Computed values

| Crystal | Space group | Case | Theory | Remark | Result | measured |
|---|---|---|---|---|---|---|
| D03 Fe3Ga | Fm-3m, cubic | (110) surface plane, film 8.0 angstroms in thickness | PW91 | - | work function Φ 4.72 eV | - |
| BaAg2SnS4 | I222, orthorhombic | (001) surface plane, film 8.3 angstroms in thickness | GGA-PBE | - | ionization potential (IP) 5.30 eV | - |
| Mn3Pd2Au | Cmmm, orthorhombic | (010) surface plane, film 18.1 angstroms in thickness | GGA-PBEsol | - | E_surf 1.76 J m-2 | - |
| rhombohedral antimony | R-3m, rhombohedral | (0001) surface plane, film 18.4 angstroms in thickness | PET-MAD-S 1.6 (machine-learned potential) | - | E_surf 0.18 J m-2 | - |
| InGaAl2N4 | P-42m, tetragonal | neutral V_In, 32 atoms per supercell | GGA-PBEsol | - | average outward displacement of the defect's nearest neighbors 0.041 Å; maximum displacement of a host atom from its unrelaxed position 0.046 Å | - |
| ZrPtGe2 | Pmn21, orthorhombic | (010) surface plane, film 12.4 angstroms in thickness | GGA-PBE | doubtful: it includes the strain energy of another functional's geometry | E_surf 1.08 J m-2 | - |
| MoSSe | P-3m1, trigonal | atomically thin sheet, 2 ML | DFT-LDA | - | computed energy band gap 0.83 eV | MoSSe (P3m1): optical gap 1.68 eV (film, 1 layer, photoluminescence) |
| rammelsbergite (NiAs2) | Pnnm | (010) surface, 14.4 Å film | r2SCAN meta-GGA | - | work function Φ 4.98 eV | - |
| Fe2CoNi | Pmmm | - | GGA-PBE | - | a 2.538 Å; b-axis length 3.490 Å; cell length c 5.121 Å; mass density 8.394 g/cm³; mean nearest-neighbor separation 2.507 Å; smallest interatomic separation 2.506 Å | - |
| hafnium ditelluride | P-3m1, trigonal | - | r2SCAN meta-GGA | - | density of states N(E) averaged over approximately EF ± 0.2 eV 0.223 states/eV per atom; ⟨vF⟩ 4.715 10⁵ m/s | - |
| SnGe | R-3m | (0001) surface, 7.2 Å film, hydrogen-capped | DFT-LDA | - | ionization potential (IP) 4.50 eV | - |
| hexagonal lanthanum(III) chloride | P63/m, hexagonal | (0001) surface plane, film 10.8 angstroms in thickness | r2SCAN+D4 | - | ionization potential (IP) 7.20 eV | - |
| RbAu4In6 | P-6m2 | - | WC | - | density of states N(E) averaged over approximately EF ± 0.4 eV 0.342 states/eV per atom | - |
| CsCl-type thallium(I) iodide | - | - | B3LYP | - | computed largest energy gap near the Fermi level 2.916 eV; computed ε(lowest unoccupied) − ε(highest occupied) 2.916 eV | TlI (Cmcm): band gap 2.8 eV |
| TiZrO4 | P21/c | - | DFT-LDA | - | directional harmonic mean hole mass ⟨1/mh*⟩⁻¹ 2.598 m0 | - |
| Ta2S5 | Pmmn, orthorhombic | - | GGA-PBEsol | - | a 4.622 Å; b-axis length 15.00 Å; cell length c 5.113 Å; mass density 4.893 g/cm³; mean nearest-neighbor separation 2.266 Å; smallest interatomic separation 2.159 Å | - |
| HfTiN2 | C2/m, monoclinic | (010) surface plane, film 13.9 angstroms in thickness | r2SCAN meta-GGA | doubtful: it includes the strain energy of another functional's geometry | E_surf 2.91 J m-2 | - |
| W3AlMo2N6 | Cm, monoclinic | - | GGA-PBE | - | mass density 11.81 g/cm³; mean nearest-neighbor separation 2.100 Å; a 12.31 Å; b-axis length 2.853 Å; cell length c 7.498 Å; lattice angle β of the conventional cell 114.2 ° | - |
| SnCuO2 | P4mm | sheet, 4 layers | r2SCAN meta-GGA | doubtful: the k-mesh, or the interpolation on it, may be too coarse | work function Φ 5.10 eV | - |
| rock-salt InAs | Fm-3m | (001) surface, 11.5 Å film | GGA-PBE | - | work function Φ 4.50 eV | InAs (zincblende, F-43m): work function 4.55 eV |
| PZT 50/50 | Pmm2, orthorhombic | Sb_Pb, on 1 of 8 sublattice sites | GGA-PBE | doubtful: it includes the strain energy of another functional's geometry | energy of substitution 1.96 eV | - |
| GaAl2PAs2 | P3m1, trigonal | neutral P_i, 24-atom supercell, elemental reference states | GGA-PBEsol | - | energy of formation 2.88 eV | - |
| rock-salt boron phosphide | - | - | GGA-PBE | - | a 4.326 Å; mass density 3.429 g/cm³; mean nearest-neighbor separation 2.163 Å; average distance between P and its 6 nearest neighbours 2.163 Å | BP (cubic, F-43m): density 2.97 g/cm³ |
| ZrTi2N3 | Immm, orthorhombic | (010) surface plane, film 8.8 angstroms in thickness | GGA-PBE | - | density of states N(E) averaged over approximately EF ± 0.2 eV 0.481 states/eV per atom | - |